Computed values

crystal & symmetry & system & experiment & theory & volume [Å³/atom] \\
\hline
HfTa₅O₂₃P₄F₃ & P1̄, no. 2 & - & - & r²SCAN+rVV10 & 14.5 \\
Y5Ru3 & P4/mmm & - & - & DFT-r2SCAN & 23.8 \\
4H-SiC & P63mc & - & SiC (R3m): volume 10.35 Å³/atom (diffraction) & r²SCAN+rVV10 & 10.3 \\
PrCsTeBr₂ & Pnma, no. 62 & - & - & r²SCAN+rVV10 & 38.8 \\
ScZr3Mn2Al6 & P3m1 & - & - & DFT-r2SCAN & 17.6 \\
MnP-type RhAs & - & - & volume 15.09 Å³/atom (diffraction) & r²SCAN+rVV10 & 15.4 \\
CoTe₃ & Im3̄, no. 204 & - & - & DFT-r2SCAN & 26.7 \\
Au₆NiLi & P4/mmm, no. 123 & - & - & DFT-r2SCAN & 16.1 \\
δ3-MoN & - & nonmagnetic calculation & MoN (P63mc): volume 10.01 Å³/atom (diffraction) & DFT-r2SCAN & 10.0 \\
NbBaO₃ & Cmcm, no. 63 & - & NbBaO3 (Pm-3m): volume 13.18 Å³/atom (diffraction) & r²SCAN+rVV10 & 14.5 \\
Y₂LiKGe₂S₆ & R3̄, no. 148 & - & - & r²SCAN+rVV10 & 24.2 \\
Tb₆N₅ & P3̄m1, no. 164 & nonmagnetic calculation & - & DFT-r2SCAN & 16.6 \\
La₆N₂H₄As₅ & C2/m, no. 12 & - & - & r²SCAN+D4 & 21.7 \\
Sc4ON3 & Pm-3m & - & - & DFT-r2SCAN & 11.2 \\
Pd₆AsS & Pmc2₁, no. 26 & - & - & HSEsol & 15.1 \\
TlZr₅BaN & Pmmn, no. 59 & - & - & DFT-PBEsol & 24.3 \\